Computed values

crystal, symmetry, system, measured, theory, result
wurtzite LiBr, P63mc, -, LiBr (Fm-3m): band gap = 7.6 eV, DD-r2SCANH with spin-orbit coupling, calculated VBM–CBM gap 7.9 eV
SnSiO3, P2/c, -, -, HSE06, calculated VBM–CBM gap 3.5 eV
W5Mo4, I4/mmm, (110) surface, -, r²SCAN, adsorption energy E_ads of F at the r2SCAN level -1.444 eV
MnTa2O6, P42/mnm, -, -, r2SCAN+U+rVV10, bulk modulus B 201 GPa
HfMgN2, I41/amd, -, -, HSEsol, calculated VBM–CBM gap 1.7 eV
CuZrSiAs, P4/nmm, -, -, r²SCAN, adsorption energy E_ads of O at the r2SCAN level 0.356 eV; r2SCAN-calculated adsorption energy E_ads for OOH 2.97 eV; difference in adsorption energy (O minus OOH) at the r2SCAN level -2.62 eV
La3YO6, R-3, (11-23) surface, -, r²SCAN, γ_surf 1.0 J/m²
BaGeTeO6, P312, -, -, r2SCAN+rVV10, magnetic moment 0.0 μB per atom
SnGe2As3, C2/m, "temperature: 300, mass of: Sn, mass: 72.6", -, "Boltzmann equation in r2SCAN+rVV10, with Sn's mass set to 72.6", "relative coherence contribution to the lattice thermal conductivity at 300 K (BTE, r2SCAN, one element's mass changed) 0.49 %; 4-phonon to total scattering rate ratio τ_4ph⁻¹/τ_tot⁻¹ for heat-carrying modes with one element's mass rescaled (phonon BTE, r2SCAN, 300 K) 6.9 %; mean free path Λ_50 at which the normalized cumulative κ_lat reaches 0.5 (r²SCAN BTE, one element's mass modified, T = 300 K) 81.7 nm; r2SCAN phonon thermal conductivity in the a direction at 300 K from Boltzmann transport theory with one element's mass artificially altered 4.50 W m⁻¹ K⁻¹; r2SCAN lattice thermal conductivity κ_lat in the b direction at 300 K from the Boltzmann transport equation with one element's mass altered 22.51 W m⁻¹ K⁻¹; κ_L along c at 300 K (r2SCAN BTE, mass of one atomic species changed) 6.11 W m⁻¹ K⁻¹"
ordered Cu2ZnSn0.875Ge0.125S4, Cm, -, -, r2SCANh, D_calc 4.57 g/cc; energy above the lowest-energy combination of other phases 7 meV atom⁻¹
perovskite CrSmO3 (121) surface, -, -, -, r2SCAN+U, cation-site NH3 adsorption energy -1.44 eV
RuRb2ONI5, Pnma, -, -, r2SCAN+rVV10, atomic volume 34 Å3/atom
GaBe2CuTe4, I-4, -, -, r²SCAN, D_calc 5.53 g/cc; energy above the lowest-energy combination of other phases 14 meV atom⁻¹; cohesive energy per atom 3.32 eV/atom
SnZrO4, Cmmm, -, -, HSE06, calculated direct band gap 3.93 eV
Pb2Cu2Ca3As4 (0001) surface, P-3m1, -, -, r²SCAN, E_vac − E_VBM 2.9 eV
triclinic V2NiO6 (010) surface, -, -, -, "HSE06, as a correction to r2SCAN+U+rVV10", ionisation potential at the HSE06 level 8.57 eV; electron affinity χ calculated with HSE06 5.36 eV
Sn4RhCd3Cu8Te8Se8, Imm2, -, -, r2SCAN+rVV10, ΔE_f -0.3 eV/atom
cubic NbBaO3 (100) surface, -, -, -, the study of adsorption in HSE06+D4 (starting from r2SCAN's structures), "H* adsorption energy ΔE_ads (hybrid DFT, HSE06+D4) -0.21 eV"
aluminate sodalite Al6Ca4O12S, -, -, -, "TDDFT on the F centre (PBE0, in an embedded cluster)", mean F-center absorption energy (TDDFT) 2.75 eV; TDDFT transition energy of the lowest F-center sub-band 2.755 eV; energy splitting ΔE of the F center's optical absorption band in TDDFT 0.00 eV
NbInBa2O6, Fm-3m, -, -, r2SCAN+rVV10, atomic volume 14 Å3/atom
UGd2S5, Pnma, -, -, r²SCAN, atomic volume 22 Å3/atom
GaTeBr, Pnnm, -, -, r2SCAN+rVV10, modulus of rigidity (G) 14 GPa; Young's modulus E 34 GPa
AgNi(CN)4, Cmcm, -, -, r2SCAN+rVV10, "largest atomic magnetic moment 0.54 μB; magnetisation μ_0M 0.00 T; lowest energy among non-FM spin configurations, referenced to FM -4 meV per magnetic atom"
AgRe8Ce8Ca7H48 (111) surface, F-43m, -, -, r²SCAN, γ_surf 0.7 J/m²